Simulation summary

In the lab, SnCl2 (Pnma) shows a band gap of 3.9 eV (300 K, diffuse reflectance). GLLB-SC gives PbCl2-type stannous chloride a calculated energy band gap of 4.93 eV.